| crystal | symmetry | system | theory | remark | result | experiment |
|---|---|---|---|---|---|---|
| rhombohedral TiTaCN | R-3m, no. 166 | - | HISS+SOC | - | computed band gap E_g 0.00 eV | - |
| tetragonal TiAu3In2 | P4/mmm, no. 123 | - | MACE-MPA-0 (machine-learned potential) | - | VRH shear modulus G 10.44 GPa; Young's modulus E in the Hill approximation 30.00 GPa; stiffness matrix element C11 89.54 GPa; stiffness matrix element C12 74.60 GPa; stiffness matrix element C13 74.95 GPa; stiffness matrix element C33 81.15 GPa | - |
| tetragonal BeZnGe2N4 | I-4, no. 82 | - | DFT-PBEsol | - | Debye temperature Θ_D from the average sound velocity 697.1 K | - |
| monoclinic TiSnS3Se | Pm, no. 6 | - | PBEsol+DMFT | - | max. long-lived d moment (PM state) 0.018 Bohr magnetons; maximum short-time (τ = 0) d-shell moment 1.420 Bohr magnetons; quasiparticle mass renormalisation 1.019 | - |
| stannite-type CuZn2GaS4 | - | - | DFT-HSE06 | - | computed band gap E_g 2.65 eV | - |
| monoclinic Ca4Zn2NiRu3 | Cm, no. 8 | - | DFT-r2SCAN | - | V/N 20.2 Å³ per atom | - |
| MgRuIrGa | F-43m | - | TM | - | V/N 13.9 Å³ per atom | - |
| Cu3AuN | Pm-3m | - | optB88-vdW | - | bulk elastic modulus 152 GPa | - |
| rhombohedral Y2ZnPt3 | R-3m, no. 166 | - | DFT-HSE06 | - | formation energy per atom -1.16 eV atom⁻¹ | - |
| monoclinic TlK2InCl4 | P2/m, no. 10 | - | DFT (LDA) | - | V/N 28.7 Å³ per atom | - |
| LiNbO3-type ZnTiO3 | - | -4.5% uniaxial deformation along [0001] | DFT-HSE06 | - | computed band gap E_g 4.58 eV | unstrained ZnTiO3 (R-3): band gap = 3.1 eV |
| orthorhombic Al5N4P | Imm2, no. 44 | - | DFT-HSE06 | without LO-TO splitting | top zone-centre optical mode 792 1/cm | - |
| tetragonal TaIr2Cu | I4/mmm, no. 139 | - | DFT-HSE06 | - | electronic density of states near the Fermi level (within about 0.2 eV) 0.328 states/eV per atom; mean Fermi velocity ⟨v_F⟩ 7.769 10⁵ m/s | - |
| trigonal Nb2ZrTiN4 | P3m1, no. 156 | - | SCAN | - | electronic density of states near the Fermi level (within about 0.2 eV) 0.329 states/eV per atom | - |
| tetragonal Sr2MgAg | P4mm, no. 99 | - | DFT-HSE06 | without LO-TO splitting | top zone-centre optical mode 191 1/cm | - |
| C40 CrSi2 | P6222 | - | DD-r2SCANH | - | computed band gap E_g 0.81 eV | band gap = 0.4 eV (hexagonal C40, quoted from earlier experiments) |